Calculated properties

LDA (VWN) predicts that Cu2ZnI2Cl2 [Cmm2] has a directionally averaged hole effective mass (harmonic mean) of 0.857 mₑ.
hybrid DFT (HSE06) predicts that Cd<sub>2</sub>Y [Fd-3m, #227] (on the lattice of Mg2Y) has a theoretical E<sub>g</sub> of 0.00 eV.
DFT-LDA predicts that TaCuGaAl [Pmmm, #47] has a mean atomic volume of 14.1 Å³/atom.
r2SCAN+D3(BJ) predicts that ZnN<sub>6</sub> [P2<sub>1</sub>/c, #14] (-1.5% uniaxial strain along [010]) has a largest Zn–ligand distance in the first coordination shell of 2.036 Å and a mean ε<sub>trans</sub> of 0.474 %.
vdW-DF-cx gives TiCu<sub>2</sub>Ge [P4/mmm, #123] a density of states within about 0.2 eV of the Fermi energy of 0.614 states/eV per atom and an average Fermi velocity of 3.480 10⁵ m/s.
DFT-LDA gives Sn<sub>3</sub>Hg<sub>2</sub>PbS<sub>6</sub> [P-31m, #162] a heat of formation of -0.36 eV atom⁻¹.
MACE-MPA-0 (machine-learned potential) predicts that NiAs-type titanium(II) sulfide (-0.8% biaxial strain in the (10-10) plane) has a mean atomic volume of 14.7 Å³/atom. In the lab, unstrained TiS (P63/mmc) shows a volume of 15.18 Å³/atom (diffraction).
DFT (PBEsol) predicts that Be2Zn2S3Se [Pm] has a total (electronic + ionic) dielectric constant of 8.6.
optB86b-vdW gives Pb<sub>2</sub>SnI<sub>6</sub> [C2/m, #12] (remark: doubtful: it includes the strain energy of another functional's geometry) a heat of formation of -0.93 eV atom⁻¹.
RPA@r2SCAN predicts that Ta<sub>2</sub>NbAu [P4/mmm, #123] has a heat of formation of -0.03 eV atom⁻¹.
hybrid DFT (HSE06) predicts that V<sub>2</sub>Te [I4/mmm, #139] has a heat of formation of 0.04 eV atom⁻¹.
DFT (PBEsol) predicts that SnB<sub>2</sub>TiO<sub>6</sub> [R-3, #148] (+1.6% biaxial strain in the (11-20) plane, other dimensions held) has an elastic strain energy of 4.705 meV per atom and a mean in-plane stress σ<sub>∥</sub> (positive = tensile) of 4.111 GPa.